When quadruple perovskite Cu₃Mn₄ThO₁₂ (double counting: fixed, kelvin: 600) is calculated with PBEsol+DMFT at 600 K with a fixed double counting, paramagnetic, the paramagnet's gap by DMFT is 0.0 eV, the paramagnet's largest lasting local moment along one axis by DMFT is 3.2 μB and the largest instantaneous local moment along one axis by DMFT is 3.46 μB.
We ran r²SCAN+U linear response, Monte Carlo on MnFe2O4 (Imma) (transition: Curie) and found that its Curie temperature by linear response is 687 K. In experiments on MnFe2O4 (Fd-3m), the Curie temperature is 300 °C (polycrystal).
When Ti₄P₃ (I4̄3d, #220) is calculated with DFT-r2SCAN, the net moment is 0.00 μB/atom.
When LiNi2As2 (I4/mmm) is calculated with DFT-r2SCAN, the net moment is 0.00 μB/atom.
When Hg2Ru2O7 (Fd-3m) is calculated with DFT-r2SCAN, the volume is 12.2 Å³/atom. As measured, it has a volume of 12.06 Å³/atom (293 K, diffraction).
When Li₃LaO (Cmcm, #63) is calculated with DFT-r2SCAN, the calculated band gap is 0.00 eV.
When Rb₂OsO₄ (Amm2, #38) is calculated with DFT-r2SCAN, the calculated band gap is 1.31 eV.
We ran a learned potential, which relaxed it where DFT didn't on potassium pentafluoromanganate(III) (K₂MnF₅) (C2/m, #12) and found that its volume, as a learned potential alone relaxes it is 18.13 Å³ per atom, its formation energy, as a learned potential alone relaxes it is -2.893 eV per atom and its energy above rivals, as a learned potential alone relaxes it is 80 meV per atom.
When Tl₂HgGeSe₄ (I4̄2m, #121) is calculated with DFT-r2SCAN, the electronic permittivity by r2SCAN is 9.19.
When Na₂RaSiO₄ (P2₁/m, #11) is calculated with DFT-r2SCAN, the density is 4.99 g/cm³, the energy above competing phases is 47 meV/atom and the cohesive energy is 5.07 eV/atom.
We ran DFT-r2SCAN on La₂Ni₃Si₅ (Ibam, #72) and found that its volume is 16.3 Å³/atom.
We ran DFT-r2SCAN on CaCoN (P42/mmc) and found that its density is 4.20 g/cm³, its energy above competing phases is -21 meV/atom and its cohesive energy is 4.58 eV/atom.
We ran r²SCAN+rVV10 on P₄N₄Cl₈ (I4̄, #82) and found that its volume is 21.6 Å³/atom. As measured, P4N4Cl8 (Pnma) has a volume of 23.65 Å³/atom (diffraction).
When WOI₃ (P4₂/mnm, #136) is calculated with r²SCAN+U+rVV10, the energy of formation is -0.70 eV/atom.
We ran r²SCAN+U on K₃NiO₂(O₂) (P1̄, #2) and found that its volume is 16.8 Å³/atom.
When Ba₂IF₃ (P3̄m1, #164) is calculated with r²SCAN+rVV10, the density is 5.47 g/cm³, the energy above competing phases is 14 meV/atom and the cohesive energy is 5.14 eV/atom.
When CsAu2As (Fd-3m) is calculated with DFT-r2SCAN, the net moment is 0.00 μB/atom.
When Si₂H₆BrCl (P1̄, #2) is calculated with r²SCAN+D4, the energy of formation is -0.31 eV/atom.
We ran DFT-r2SCAN on Ce₂MgNi₂ (P4/mbm, #127) and found that its density is 6.88 g/cm³, its cohesive energy is 4.04 eV/atom and its states at Fermi level is 1.28 per eV per atom.
When aluminum monophosphide (AlP) (P4₂/mnm, #136) is calculated with DFT-HSE06, the calculated least direct gap is 2.58 eV. In the lab, AlP (F-43m) shows a smallest direct gap of 3.6 eV (298 K, at zone centre).
We ran DFT-r2SCAN on SrCu₂Pb₂ (P4/nmm, #129) and found that its volume is 23.8 Å³/atom.
When NdNi₂Si₂ (I4/mmm, #139) is calculated with DFT-r2SCAN, the volume is 15.6 Å³/atom. Experimentally, it has a volume of 15.53 Å³/atom (diffraction).
We ran r²SCAN+rVV10 on strontium hydroxide fluoride (Sr(OH)F) (P3m1, #156) and found that its net moment is 0.00 μB/atom.
When spinel magnesium indium selenide (gap: G0W0, wavelength: 589, thickness: 500) is calculated with G0W0 from r²SCAN, the calculated band gap by G0W0 to which the spectrum is moved is 2.08 eV.